Calculated properties

According to DFT (PBE), VNbC2 [P-6m2] (-4.5% biaxial strain in the (0001) plane) has a calculated energy band gap of 0.00 eV.
According to HSE06@PBE, Zr3Ge3N8 [Imm2] (+2% uniaxial strain along [001]) has a calculated energy band gap of 1.76 eV.
According to DFT (PBEsol), MoTiHf₂Si₄ [Pmmm, orthorhombic] has a calculated energy band gap of 0.00 eV.
At the GW (G0W0@PBE) level, sulvanite NbCu₃S₄ shows a calculated energy band gap of 2.59 eV.
According to GW (G0W0@PBE), wurtzite AlN [P63mc] (+1.5% biaxial strain in the (0001) plane) has a calculated energy band gap of 5.16 eV. Experimentally, unstrained AlN (wurtzite, P63mc) has a band gap of 5.9 eV (300 K).
According to GW (G0W0@PBEsol), AlB₃As₄ [P4̄3m, cubic] has a calculated energy band gap of 1.33 eV.
At the PW91 level, NaSn3 [Pm-3m] (-2.4% uniaxial strain along [001]) shows a calculated energy band gap of 0.00 eV.
According to HSE06@PBE, SnZrBa₂O₆ [P4/mmm, tetragonal] (on the lattice of Pb2ZrSnO6) has a calculated energy band gap of 5.13 eV. Experimentally, unstrained BaZr0.5Sn0.5O3 (alloy, Pm-3m) has a band gap of 4.2 eV (UV-vis diffuse reflectance at room temperature).
According to GLLB-SC, ZnMg₃O₄ [P4/mmm, tetragonal] (-3.6% uniaxial strain along [001]) has a calculated energy band gap of 5.01 eV.
At the DFT (PBEsol) level, Cu₃CdO₄ [Cm, monoclinic] shows a calculated energy band gap of 0.00 eV.
According to LAK, GaAlNAs [P3m1] has a calculated energy band gap of 0.00 eV.
According to DFT (PBEsol), Cr₂CoO₄ [Fd3̄m, cubic] (remark: doubtful: a missing or small moment may come from starting with too little spin, or none) has a calculated energy band gap of 0.00 eV. In the lab, it shows a band gap of 2.5 eV (single crystal, 10 K, optical conductivity onset from reflectivity).
At the PBE+D3(BJ) level, GaInNAs [P3m1, trigonal] (+2% uniaxial strain along [0001]) shows a calculated energy band gap of 0.00 eV.
According to GW (G0W0@PBE), orthorhombic TiBaO₃ (+3% uniaxial strain along [010], other dimensions held) has a calculated energy band gap of 4.25 eV. Experimentally, TiBaO3 (P4mm) has a band gap of 3.1 eV (undoped, approximate).
At the GW (G0W0@PBE) level, tetragonal NbNaO₃ [P4/mbm, tetragonal] shows a calculated energy band gap of 2.76 eV. As measured, NbNaO3 (orthorhombic perovskite, Pbcm) has a band gap of 3.45 eV.
At the DFT (PBE) level, Ni₃Pd₂Co [Amm2, orthorhombic] (-2.4% biaxial strain in the (001) plane) shows a calculated energy band gap of 0.00 eV.
According to PBE0, TeI₂ [P4₂/mnm, tetragonal] has a calculated energy band gap of 2.00 eV.
According to GW (G0W0@PBE), MoSSe [P6̄m2, hexagonal] (at 2 GPa) has a calculated energy band gap of 0.92 eV. Experiment gives MoSSe (P3m1) an optical gap of 1.78 eV (film, 1 layer, 0 K, photoluminescence of the neutral exciton).
At the DFT (PBE) level, AgHZnP₂O₇ [P1̄, triclinic] (on the lattice of NaHZnP2O7) shows a calculated energy band gap of 2.59 eV.
At the revPBE+D3(BJ) level, an isolated sheet of GaS (+0.8% uniaxial strain in its plane, at right angles to a shortest lattice vector) shows a calculated energy band gap of 2.56 eV.
According to GW (G0W0@LDA), TiPbO₃ [R3m, rhombohedral] has a calculated energy band gap of 3.58 eV.
At the DFT (PBEsol) level, Ge5Si [P3m1] (+2.25% biaxial strain in the (11-20) plane, other dimensions held) shows a calculated energy band gap of 0.00 eV.
According to DFT (PBE), Ag2TaNbO6 [R-3] has a calculated energy band gap of 1.52 eV.
According to vdW-DF-C09, BaPtP [P213] has a calculated energy band gap of 0.00 eV. Experimentally, it has a band gap of 0 eV (a metal, no gap).
According to DFT (PBEsol), PtCoMo₆ [Pm3̄, cubic] has a calculated energy band gap of 0.00 eV.
According to DFT (PBEsol), AlBaBO₃F₂ [P6̄2c, hexagonal] (+1.5% uniaxial strain along [0001]) has a calculated energy band gap of 6.19 eV. When unstrained AlBaBO3F2 (P-62c) is measured, the optical gap is 7.52 eV (UV absorption edge).
According to DFT (PBEsol), Co₃MgO₄ [P2/m, monoclinic] (-3.6% uniaxial strain along [010], other dimensions held) has a calculated energy band gap of 0.00 eV.
According to PBE+D3(BJ), Li2ZnCdP2 [P-4m2] (-1% uniaxial strain along [100]) has a calculated energy band gap of 0.90 eV.
According to HSE06@PBE, SnSb₂O₆ [R3, rhombohedral] (+1.5% uniaxial strain along [11-20], other dimensions held) has a calculated energy band gap of 2.25 eV.
At the LAK level, Al₂TaZr₃C₂ [P3m1, trigonal] shows a calculated energy band gap of 0.00 eV.
At the SCAN level, CrHf₅N₆ [P4/mmm, tetragonal] shows a calculated energy band gap of 0.00 eV.
According to HSE06@PBE, Au₃AsS₃ [R3c, rhombohedral] (on the lattice of Ag3AsS3) has a calculated energy band gap of 1.99 eV.